DFT results

| Compound | Symmetry | System | Method | Remark | Result | experiment |
|---|---|---|---|---|---|---|
| Pd5PbAs | P4/mmm | - | DFT (r2SCAN) | - | V/N 17 Å³/atom | - |
| K4BaTeBr4(110) slab | I4/m | - | DD-RSH-CAM, as a correction to r2SCAN | about 0.3 eV more on a face of like energy | ionisation potential of the most stable crystal face calculated with DD-RSH-CAM 5.02 eV; electron affinity χ calculated with DD-RSH-CAM 0.46 eV | - |
| WTe2SO12 | P-1 | - | hybrid DFT (HSE06) | - | computed bandgap energy 1.8 eV | - |
| Li31Cu(CN2)16 | I-42m | - | DFT (r2SCAN) | - | V/N 12 Å³/atom | - |
| Au2Al3O6(11-22) slab | P-62m | - | DFT (r2SCAN) | - | surface energy σ 1.0 J m-2 | - |
| Zr3Ga2N2 | P-6m2 | - | DFT (r2SCAN) | - | total magnetic moment per atom 0.0 μ_B/atom | - |
| Zn2TeSe | R3m | - | HSE06+D3 | - | computed bandgap energy 1.6 eV | ZnSe0.5Te0.5 (alloy, F-43m): band gap = 2.3 eV |
| Zn2AuRe2SbO14 | P-31c | - | hybrid DFT (HSE06) | - | computed bandgap energy 3.3 eV | - |
| PbZrI6 | P-31c | - | r2SCAN+rVV10 | - | formation energy -0.9 eV per atom | - |
| CsBa3Ge4 | Pmmn | - | DFT (r2SCAN) | - | total magnetic moment per atom 0.0 μ_B/atom | - |
| Ta3C2 | P-3m1 | - | DFT (r2SCAN) | - | formation energy -0.6 eV per atom | - |
| GeSi4H2Br | C2/m | - | r2SCAN+rVV10 | - | computed bandgap energy 1.4 eV | - |
| CaHg3Cd3O6(OH)Cl | C2/m | - | hybrid DFT (HSE06) | - | computed bandgap energy 1.7 eV | - |
| NbSiSb | P4/nmm | (100) surface, slab: large | RPBE | - | O adsorption energy (RPBE) -0.90 eV | - |
| Hf5Pb2B8 | R-3m | - | DFT (r2SCAN) | - | mass per unit volume 11.68 g/cm^3; E_coh per atom 6.63 eV per atom; total density of states (TDOS) at E_F 0.271 per eV per atom | - |
| Mg8Hg23BPS31 | Cm | - | HSEsol | - | computed bandgap energy 1.2 eV | - |
| Ba6RuSb2 | Fm-3m | - | r2SCAN+rVV10 | - | V/N 39 Å³/atom | - |
| Tl2ReTc3O16 | P-1 | - | r2SCAN+rVV10 | - | V/N 16 Å³/atom | - |
| CsNb16V9Cr12Si6Bi2 | P-6m2 | - | DFT (r2SCAN) | - | formation energy -0.2 eV per atom | - |
| Sc2GeTe | R-3m | hydrogen interstitial | DFT (r2SCAN) | - | change in total magnetic moment of the cell on adding one H atom 0.00 μB | - |
| Ca(BF4)2 (calcium tetrafluoroborate) | P21/c | - | DFT (r2SCAN) | - | V/N 12 Å³/atom | Ca(BF4)2 (Pbca): volume = 12.56 Å³/atom (diffraction) |
| ZrGe8Si3Se24 | P1 | - | G0W0 with spin-orbit coupling | - | computed bandgap energy 2.6 eV | - |
| Th2CAs | P63/mmc | - | r2SCAN+rVV10 | - | V/N 23 Å³/atom | - |
| Li2In5As3Te4 | Cmc21 | - | r2SCAN+rVV10 | - | compression modulus 38 GPa | - |